vdW-DF2 run on TiS2 [Pa-3] finished: bulk elastic modulus = 92 GPa; vs experimental value: TiS2 (P-3m1): bulk modulus = 45.9 GPa (by x-ray diffraction under pressure)